First-principles data

With r²SCAN, we obtain for O6Sn4Ti [P-42_1c] a shear modulus of 17 GPa and a Young's modulus of 44 GPa. Calculations on Mg2O8Ti3 [P6_3mc] with HSE06 yield a net magnetic moment of 0.00 μB per atom. Calculations on Ba2B2O5 (barium pyroborate) [P-1] with r²SCAN yield a volume of 15.8 Å³ per atom. Calculations on a neutral O-site vacancy in Cu3O19Pa7 [P6_3/m] with r²SCAN yield a change of the net moment by a vacancy of 0.00 μB. With r2SCAN+rVV10, we obtain for N2RbV [I-42d] a net magnetic moment of 0.00 μB per atom. Calculations on CrN2Ti [R-3m] with r²SCAN yield a shear modulus of 193 GPa and a Young's modulus of 472 GPa. With r²SCAN, we obtain for W3Ge [Cmcm] a formation energy of 0.19 eV per atom. With r2SCAN+rVV10, we obtain for Cs6Tl2YTe4F23 [P-1] a volume of 22.0 Å³ per atom. With HSE06, we obtain for Rb2CoSe2 [Ibam] a calculated least direct gap of 3.44 eV and a calculated band gap with spin-orbit coupling of 3.31 eV. With PET-MAD, on structures that it relaxed and DFT didn't, we obtain for the (112) surface of gamma''-NbNi3 [I4/mmm] (remark: on (112), O next to Nb, H to Nb and Ni) a barrier to splitting adsorbed H2O by a learned potential, which relaxed the structures of 0.52 eV and a transition-state energy for splitting H2O by a learned potential, which relaxed the structures of -0.28 eV. With HSE06, we obtain for Al20BaNa2NiO35Ti [P-1] a calculated band gap of 3.87 eV. With r2SCAN+rVV10, we obtain for a neutral Hg-site vacancy in Bi2HgSn [Pmmn] (at the Hg-rich extreme) a formation energy of 0.51 eV. Calculations on Co4Mn3Si [I4/mmm] with r²SCAN yield a formation energy of -0.30 eV per atom. With r²SCAN, we obtain for GeO4Sn [P2_1/c] a shear modulus of 118 GPa and a Young's modulus of 301 GPa. With r²SCAN, we obtain for a (1 1 0)-oriented BaC2N4Zn surface [I-42d] a surface energy of 0.72 J/m². With r2SCAN+rVV10, we obtain for a (10-11)-oriented Ge3Y5 surface [P6_3/mcm] a surface energy of 1.51 J/m². Calculations on the (30-1) surface of CuNbO3 [C2/m] with r²SCAN yield a surface energy of 0.48 J/m². With G0W0 with spin-orbit coupling, we obtain for K4Se9Ta2 [P-1] a calculated band gap of 2.87 eV. Calculations on K18Ni10O40Sn11 [P1] with r2SCAN+U yield an energy above competing phases of 20 meV/atom. With r2SCAN+rVV10, we obtain for In (indium) [Cmcm] a volume of 26.0 Å³ per atom. Experiment gives In (I4/mmm) a volume of 26.14 Å³/atom (diffraction). With r²SCAN, we obtain for the (001) surface of HfMoN [P4/nmm] a work function of 2.95 eV. With r²SCAN, we obtain for Al3Fe2 [I4/mmm] a net magnetic moment of 0.00 μB per atom. Calculations on a (0 2 1)-oriented orthorhombic CaO3V surface [Pnma] with r²SCAN (remark: perhaps lowered by a distortion) yield a surface energy of 1.07 J/m². Calculations on HgO2Sr [R-3m] with HSE06 yield a calculated band gap of 3.97 eV. With HSE06, we obtain for Na5S6SbSe2W [Pm] a calculated band gap of 2.32 eV. With r²SCAN, we obtain for Mo2SiSe4S2 [Pc] a density of 4.42 g/cm³, an energy above competing phases of 21 meV/atom and a cohesive energy of 4.28 eV/atom. Calculations on BaIn2Te4 [I422] with G0W0 from r2SCAN (with r2SCAN's spin-orbit coupling added) yield a calculated least direct gap by G0W0 with spin-orbit coupling of 2.25 eV and a calculated excess of the least direct gap over the band gap by G0W0 with spin-orbit coupling of 0.52 eV. Calculations on BaCHF2 [P-1] with r2SCAN+rVV10 yield a calculated band gap of 3.99 eV. Calculations on NbS2Sb [R-3m] with r2SCAN+rVV10 yield a density of 5.16 g/cm³, an energy above competing phases of 70 meV/atom, a cohesive energy of 4.78 eV/atom and a states at Fermi level of 0.56 per eV per atom. Calculations on CaO4V3 [Pmma] with r2SCAN+U yield a bulk modulus of 163 GPa. Calculations on the (001) surface of KTaW2Te3 [P21/m] with r2SCAN+rVV10 yield a surface energy of 0.27 J/m². Calculations on FeNiSn [F-43m] with r²SCAN yield a largest atomic moment of 3.32 μB, a magnetisation of 0.91 T, a size of the spin polarisation at Fermi level of 24 % and a lead of parallel spins over the best other order of 26 meV per magnetic atom.